Computed values

* Au4PbSiP2Sb2 (Amm2): GGA-PBEsol nearest-neighbor distance averaged over Si atoms 2.328 Å
* rutile-type IrO2(001) surface, 7.9 Å film: GGA-PBE work function Φ 4.90 eV
* SrCoNiAs2(100) surface (I-4m2), 8.1 Å film: GGA-PBE DOS within ~0.2 eV of EF 0.609 states/eV per atom, spin polarization near EF 7.19 %
* Na2ZnSiO4 (Pc): r²SCAN mean atomic volume 12.5 Å³/atom [observed: volume 12.51 Å³/atom (diffraction)]
* Cu2TeSe(11-20) surface (P-6m2), 10.1 Å film: SevenNet-0 (machine-learned potential) γ_surf 0.12 J m⁻²
* GaAl3PSb2As (Pm): PET-MAD-S 1.6 (machine-learned potential) Voigt–Reuss–Hill shear modulus 33.42 GPa, Hill-averaged Young's modulus 84.80 GPa, highest zone-center phonon frequency of the computed cell 398.2 cm⁻¹, formation energy referenced to the Amm2 phases of GaAl3PSb3 and GaAl3PAs3 19.46 meV atom⁻¹
* InGaZnO4 (R3m), neutral zinc-on-indium antisite defect, 28-atom cell: GGA-PBE net spin magnetisation per cell 0.995 Bohr magnetons, largest on-site spin moment 0.115 Bohr magnetons
* TaNO (C2/m): GGA-PBE mean atomic volume 13.7 Å³/atom [observed: volume 13.51 Å³/atom (diffraction)]
* KTlCl2 (P-3m1), (10-10) surface, 7.5 Å film: HSE06@PBE ionisation energy 6.79 eV
* InAl2AsSb2(11-20) surface (P3m1), 4.4 Å film: SevenNet-0 (machine-learned potential) γ_surf 0.31 J m⁻²
* Mg4S3Te (Pm), substitutional bismuth impurity at the tellurium site (site 2 of 2), 1 in 4: r²SCAN+D3(BJ)-ATM (remark: doubtful: it includes the strain energy of another functional's geometry) substitution energy 2.66 eV
* AlInGa4P4As2 (Cm), (010) surface, 11.9 Å film: GGA-PBE ionisation energy 5.13 eV
* Cd2ZnTe3(11-20) surface (P3m1), 6.9 Å film: DFT-LDA ionisation energy 5.51 eV
* GeSc2SeTe3 (Imm2): GGA-PBEsol (remark: doubtful: the gap is so narrow that the bands may be crossed or inverted) calculated Eg^dir 0.200 eV
* Al3Ag (Pm-3m): r²SCAN DOS within ~0.2 eV of EF 0.321 states/eV per atom, Fermi velocity averaged over the Fermi surface 13.61 10⁵ m/s
* Ta3Nb3C2B4 (P-3m1), substitutional phosphorus impurity at the carbon site, 1 in 6: r²SCAN lattice parameter a 3.250 Å, lattice parameter c 15.89 Å, ⟨d⟩ from the doped site to its 6 NNs 2.468 Å, lattice volume change on a per-atom basis 2.593 %
* BiSb3S6, 2D form: PBE+D3(BJ) (remark: doubtful: it includes the strain energy of another functional's geometry) enthalpy of mixing from the two-dimensional end members Sb2S3 and Bi2S3 of the same structure type -1.628 meV atom⁻¹
* AlNbO4 (Cmmm): CHGNet 0.3.0 (machine-learned potential) mean atomic volume 10.7 Å³/atom
* CoNiAl2(100) surface (Pmma), 8.1 Å film: WC DOS within ~0.2 eV of EF 0.467 states/eV per atom
* TaWAs2 (Pmm2): GGA-PBE DOS within ~0.4 eV of EF 0.399 states/eV per atom
* δ′-Ti2N(110) surface (I4_1/amd), 5.8 Å film: GGA-PBE work function Φ 3.25 eV
* Pb5S4Se (R-3m): BLYP (remark: doubtful: it includes the strain energy of another functional's geometry) formation energy from the elements -0.60 eV per atom
* Bi2Sb2Se3Te3 (Pm), 2D form, 2 layers: HSEsol (remark: doubtful) electron affinity 5.03 eV
* Ni20B6Sn3 (Fm-3m), neutral Ni vacancy (3-fold site), 29-atom cell: WC largest on-site spin moment 0.001 Bohr magnetons
* AlB2-type TiB2 (P6/mmm): r²SCAN DOS within ~0.4 eV of EF 0.122 states/eV per atom
* V2Mn (P-3m1), substitutional titanium impurity at the manganese site, 1 in 9: GGA-PBE lattice parameter a 4.078 Å, lattice parameter c 2.614 Å, ⟨d⟩ from the doped site to its 14 NNs 2.744 Å, lattice volume change on a per-atom basis 1.884 %
* Sn3Ge2SiN8 (Pm), substitutional vanadium impurity at the tin site (site 1 of 3), 16.7% V: GGA-PBEsol net spin magnetisation per cell 0.924 Bohr magnetons, largest on-site spin moment 0.781 Bohr magnetons
* HfZrO4, (001) thin film, about 7 Å thick ({100} on the underlying tetragonal axes): GGA-PBEsol electron affinity 2.28 eV
* monoclinic Y2O3 (C2/m), neutral Y vacancy (site 2 of 3), 30-atom cell: HSEsol calculated max. energy gap near EF 3.667 eV, calculated occupied-unoccupied gap 0.219 eV, net spin magnetisation per cell 3 Bohr magnetons, largest on-site spin moment 0.802 Bohr magnetons [observed: undoped Y2O3 (Ia-3): band gap 5.6 eV (approximate)]
* Rh2Cu3Al5(010) surface (Cm), 4.1 Å film: GGA-PBE mean NN distance 2.471 Å, distance between the top and bottom atomic planes of the slab 2.512 Å, minimum interatomic distance 2.418 Å
* TiTaC (Imma): GGA-PBEsol lattice parameter a 6.164 Å, cell parameter along the b axis 6.197 Å, lattice parameter c 8.283 Å, calculated density 10.11 g cm⁻³, mean NN distance 2.110 Å, minimum interatomic distance 2.107 Å
* GaS, sheet: DFT-LDA calculated energy band gap 2.27 eV